First-principles data

compound	symmetry	system	experimental value	theory	result
HfPtSi	F-43m, No. 216	-	-	r²SCAN	elastic constant C44 88.35 GPa; Poisson's ratio (Hill average) 0.316; longitudinal speed of sound in a polycrystal 4.771 km/s; transverse speed of sound in a polycrystal 2.473 km/s; elastic Debye temperature 310.8 K
CdZn4S5	R3m, No. 160	biaxial ε_∥ = -1.2%, (10-10) plane	-	Stillinger-Weber (force field)	volume 20.5 Å³ per atom
rock-salt HfN	Fm-3m	-	volume = 11.53 Å³/atom (diffraction)	PBEsol	volume 11.4 Å³ per atom
CuAu-ordered AlGaAs2	P-4m2, No. 115	-	-	GFN1-xTB (tight binding)	lowest optical phonon at the zone centre (negative if imaginary) 57.29 cm⁻¹